compound & theory & lattice constant a [Å] & lattice constant b [Å] & lattice constant c [Å] & density [g/cm³] & mean distance to the nearest neighbour [Å] & β of the conventional cell [°] & measured \\
\hline
monoclinic dicopper tin trisulfide & PBEsol & 6.594 & 11.41 & 6.618 & 4.843 & 2.294 & 109.7 & a = 6.653, b = 11.537, c = 6.665 Å (single crystal, single-crystal X-ray diffraction, on the paper's own axes), density 4.708 g/cm³ (monoclinic, single crystal, X-ray density) \\